Simulation summary

manganese iron tungsten phosphide MnFeW2P4 in #187, superlattice with a 2 + 2 repeat by TASK => calculated band gap 0.00 eV
Nb2Se3 in P21/m by HSEsol+SOC => calculated band gap 0.00 eV [measured: band gap 0 eV (a metal, no gap)]